crystal, space group, system, method, remark, result, measured
W2SSe3, "P3m1, trigonal", -0.5% [1-100] uniaxial strain, GW (G0W0 from PBE), -, calculated bandgap energy 1.25 eV, -
Ga3AlP2Sb2, "Pmm2, orthorhombic", -, DFT (PBEsol), -, mass density 4.644 g/cc; average nearest-neighbor distance 2.461 Å; length of lattice vector a 4.083 Å; cell length b 4.086 Å; cell length c 11.61 Å; average distance from the P site to its 4 nearest neighbors 2.417 Å, -
Al2NP, "R-3m, rhombohedral", -, DFT-LDA, -, V/N 11.5 Å³ per atom, -
Pd8In3Sn, "P-6m2, hexagonal", at a pressure of 8 GPa, r2SCAN meta-GGA, -, V/N 16.0 Å³ per atom, -
ZnIn2S4, -, "nanosheet, both in-plane lattice constants changed by -1.2%", DFT (PBE), -, average nearest-neighbor distance 2.424 Å; z_max − z_min of the atomic positions 9.822 Å; min. Zn–1NN distance 2.252 Å; longest Zn–X distance (X = first-shell neighbor) 2.252 Å, -
CaPbHfTiO6, "I-4, tetragonal", -, DFT-LDA, -, V/N 12.0 Å³ per atom, -
In2PN, P-4m2, -, SevenNet-l3i5 (machine-learned potential), -, ΔEf 0.03 eV/atom, -
Cd3SeTe2, "Cm, monoclinic", +0.5% [001] uniaxial strain, DFT (PBEsol), -, strain energy 0.040 meV per atom; uniaxial stress σ (positive in tension) 0.119 GPa, -
Li2CrCoP2, P-4m2, -, PET-OMat-S (machine-learned potential), -, bulk modulus K 61 GPa, -
NbSe2, -, "nanosheet, both in-plane lattice constants changed by -1.2%", r2SCAN meta-GGA, -, work function 5.68 eV, -
SnSiGe2O8, "P-1, triclinic", -0.5% equibiaxial strain in (001), BLYP, -, electron effective mass m* 0.22 m0, -
SnSiS2Se2, -, "nanosheet, both in-plane lattice constants changed by +3%", r2SCAN meta-GGA, doubtful, VBM depth below vacuum 6.60 eV, -
ZrTiSnSe6, -, nanosheet, DFT (PBEsol), -, EA 5.39 eV, -
PbSnP2, "R3m, rhombohedral", -, PET-MAD-S 1.6+D3(BJ) (machine-learned potential), -, min. optical phonon freq. at Γ (imag. as negative) 40.04 cm⁻¹, -
PrFe2GaBi, "I4mm, tetragonal", -, DFT-LDA, 4f moments left out, net magnetic moment μ 0.30 μB/atom, -
Zn2SSe, "P3m1, trigonal", "+3% (11-20) biaxial strain, out-of-plane dimension fixed", DFT (PBEsol), -, electron effective mass m* 0.12 m0, -
TaMo3, "R-3m, rhombohedral", -, r2SCAN meta-GGA, -, average DOS within approximately ±0.2 eV of the Fermi level 0.423 states/eV per atom; average Fermi velocity 7.758 10⁵ m/s, -
YGa2N3, "Cmcm, orthorhombic", lattice parameters set to YSc2N3 values, r2SCAN meta-GGA, doubtful: the gap is so narrow that the bands may be crossed or inverted, calculated minimum direct band gap 0.116 eV, -
Nb2VN3, "Immm, orthorhombic", -, r2SCAN meta-GGA, -, average DOS within approximately ±0.2 eV of the Fermi level 0.390 states/eV per atom; spin polarisation near the Fermi level 21.32 %; largest local spin magnetic moment μ_spin 1.873 μ_B, -
ZrCl4, "P2/c, monoclinic", -, optB88-vdW, -, V/N 27.0 Å³ per atom, volume = 27.82 Å³/atom (diffraction)
MgSiAs2, "P3m1, trigonal", -, HSE06 hybrid DFT, -, calculated bandgap energy 0.00 eV, MgSiAs2 (I-42d): optical gap = 1.83 eV (at an unstated temperature)
2H-WSe2, "P6_3/mmc, hexagonal", "+1.5% shear, axes [1-100] and [0001]", PBE+D3(BJ), -, total (electronic + ionic) dielectric constant 13.3, unstrained WSe2 (P63/mmc): static permittivity = 9 (along c)
hexagonal FeGe, P6/mmm, no spin, DFT (PBE), doubtful: it includes the strain energy of another functional's geometry, E − EFM (reference started ferromagnetic) 228.0 meV per Fe atom, -
CsKMgSe2, "P-4m2, tetragonal", -, DFT (PBEsol), -, V/N 33.5 Å³ per atom, -